Comparing methods with experiment: volume

C10H26Cl2N6NiO8 (P-1): experiment: 9.46 Å³/atom (293 K, diffraction) | calculated: r2SCAN+rVV10 8.9 Å³/atom
CuC2N3H2 (P-1): experiment: 10.84 Å³/atom (293 K, diffraction) | calculated: r2SCAN+rVV10 10.01 Å³/atom
phosgenite (Pb2(CO3)Cl2): experiment: 18.48 Å³/atom (diffraction) | calculated: r2SCAN+rVV10 18.16 Å³/atom; DFT-r2SCAN 18.58 Å³/atom
KGdTe4 (P4/nbm): experiment: 33.85 Å³/atom (diffraction) | calculated: DFT-PBEsol 33.23 Å³/atom; DFT-r2SCAN 34.8 Å³/atom; LDA+U 31.79 Å³/atom; DFT-PBE 35.32 Å³/atom; r2SCAN+rVV10 33.79 Å³/atom; PET-OMat-S (machine-learned potential) 35.49 Å³/atom; PET-OMat-S+D3(BJ) (machine-learned potential) 33.21 Å³/atom
CH3NH3C4H5O6 (P1): experiment: 8.62 Å³/atom (120 K, diffraction) | calculated: r2SCAN+rVV10 8.21 Å³/atom
AgPS3 (C2/m): experiment: 21.13 Å³/atom (diffraction) | calculated: r2SCAN+D4 21.18 Å³/atom; DFT-PBEsol 20.76 Å³/atom; r2SCANh 22.32 Å³/atom; DFT-r2SCAN 22.27 Å³/atom; r2SCAN+rVV10 20.99 Å³/atom; HSEsol 21.47 Å³/atom; DFT-PBE 25.24 Å³/atom; MACE-MPA-0 (machine-learned potential) 24.73 Å³/atom
NH4B11O16(OH)2 (C2/c): experiment: 10.35 Å³/atom (296 K, diffraction) | calculated: r2SCAN+rVV10 9.95 Å³/atom
C6H13CdNO9 (P21): experiment: 9.04 Å³/atom (298 K, diffraction) | calculated: r2SCAN+rVV10 8.67 Å³/atom